Simulation summary

crystal & space group & case & theory & result & expt. \\
\hline
trisilver arsenate (Ag3AsO4) & C2/c & - & DFT-r2SCAN & directionally averaged hole effective mass (harmonic mean) 1.737 m_e & - \\
Ba2Cu2ZnO2S2 & I4/mmm & - & DFT-r2SCAN & mean atomic volume 17.3 Å³/atom & - \\
CdMnGe & P4/nmm & lattice parameters set to CdMnSi values & HSEsol & DOS within ~0.4 eV of E_F 0.259 states/eV per atom & - \\
GeHfS2Te2 & P-3m1 & - & r²SCAN+rVV10 & crystallographic density D_x 6.489 g/cm³; average distance from each atom to its closest neighbor 2.667 Å; a-axis lattice constant 3.664 Å; lattice constant c 12.55 Å; mean distance d_avg of the 6 nearest atoms from the Hf site 2.836 Å & - \\
CaAuGa & Pnma & +5.4% shear strain between [001] and [100] & optPBE-vdW & DOS within ~0.4 eV of E_F 0.497 states/eV per atom & - \\
Zn2OS & I-42d & - & DFT-PBEsol & E_f -1.10 eV/atom & - \\
Ba2Zr2O5 & P4/mmm & - & DFT-r2SCAN & compression modulus 117 GPa & - \\
alpha-zinc pyrovanadate & - & - & DFT-PBEsol & mean atomic volume 13.2 Å³/atom & Zn2V2O7 (C2/m): volume = 12.71 Å³/atom (diffraction) \\
Pb2AlNbO6 & Fm-3m & - & DFT (LDA) & mean atomic volume 11.6 Å³/atom & - \\
Hf3PtCu2Zn3 & P-62m & - & DFT-HSE06 & calculated band-gap energy 0.00 eV & - \\
Sr2LuAsO6 & C2/m & lattice parameters set to Sr2LuSbO6 values & HSEsol & calculated E_g (direct) 4.357 eV & - \\
Si6H16O4P2 & P-1 & - & DFT (LDA) & calculated E_g (direct) 3.384 eV & - \\
TaW2ReS8 & Cm & uniaxial strain ∥ [001]: +2% & DFT (LDA) & DOS within ~0.4 eV of E_F 0.363 states/eV per atom & - \\
MoGaO2 & R-3m & - & DFT (LDA) & DOS within ~0.2 eV of E_F 0.372 states/eV per atom; mean Fermi velocity ⟨v_F⟩ 6.053 10⁵ m/s & - \\
HfZrTi6N8 & Fmmm & shear strain of +4.5% between the [100] and [010] directions & DFT-r2SCAN & DOS within ~0.4 eV of E_F 0.396 states/eV per atom; strain energy 10.54 meV atom⁻¹; shear stress τ 7.379 GPa & - \\
C2HCl5 & Pnma & 1.5 GPa & r²SCAN+D3(BJ) & electron effective mass 2.04 m_e & - \\
Sc2PbSb & Cmcm & - & OFR2 & DOS within ~0.2 eV of E_F 0.402 states/eV per atom & - \\
Y4Ti3O12 & R-3 & - & MACE-MPA-0 (machine-learned potential) & lowest Γ-point phonon frequency excluding acoustic modes (imaginary reported as negative) -55.25 cm⁻¹ & - \\
Na4Au2I5Cl & C2/m & - & HSE12 & calculated E_g (direct) 2.616 eV & - \\
C2H4S2 & Pna21 & 1.5 GPa & r²SCAN+D3(BJ) & calculated E_g (direct) 2.278 eV & - \\
HNiO2 & Pmn21 & - & r²SCAN+rVV10 & crystallographic density D_x 4.741 g/cm³; average distance from each atom to its closest neighbor 1.428 Å; a-axis lattice constant 2.773 Å; lattice parameter b 5.713 Å; lattice constant c 4.055 Å; O-site bond distance averaged over the first neighbor shell 1.765 Å & HNiO2 (β): density = 4.62 g/cm³ (powder, X-ray diffraction) \\
elemental chlorine (Cl) & Cmce & uniaxial strain ∥ [100]: +1.5% & HSE06+D3 & a-axis lattice constant 6.841 Å; average distance from each atom to its closest neighbor 1.971 Å; shortest Cl–neighbor distance in the first coordination shell 1.971 Å; longest Cl bond length in the first coordination shell 1.971 Å & Cl (Cmce): a = 6.24, b = 4.48, c = 8.26 Å (113 K, diffraction, on the paper's own axes) \\
Cu2CoS3 & Pmmn & +1% strain along [001], no Poisson relaxation & PET-MAD-S 1.6 (machine-learned potential) & strain energy 0.157 meV atom⁻¹; uniaxial tensile stress (negative in compression) 0.263 GPa & - \\
In4GaAlN3As3 & Cm & 5 GPa & DFT-HSE06 & calculated band-gap energy 0.00 eV & - \\
MnRhCoAl & F-43m & - & OFR2 & mean atomic volume 12.3 Å³/atom & - \\
Mn4FeCoAl6 & Amm2 & - & DFT-HSE06 & DOS within ~0.4 eV of E_F 0.278 states/eV per atom; spin polarization near the Fermi level -36.62 %; maximum spin magnetic moment on a single atom 3.918 μ_B & - \\
TiSiP & P4/nmm & - & DFT (LDA) & DOS within ~0.2 eV of E_F 0.349 states/eV per atom & - \\
In2B2PSb3 & R3m & - & DFT-r2SCAN & DOS within ~0.4 eV of E_F 0.328 states/eV per atom & - \\
BaScCuSe3 & Cmcm & uniaxial strain ∥ [100]: -1.5% & DFT-r2SCAN & mean atomic volume 24.0 Å³/atom & - \\
Au6ZnGa & Pmmm & - & DFT-r2SCAN & index of refraction n for 589 nm light 1.084; index of refraction n for 193 nm light 1.524; extinction coefficient at 193 nm 1.623 & - \\
Cu2GeAs2 & I-42d & - & DFT-r2SCAN & mean atomic volume 18.6 Å³/atom & - \\
Cs2AgAuCl5F & Fmm2 & - & DFT-r2SCAN & mean atomic volume 28.2 Å³/atom & - \\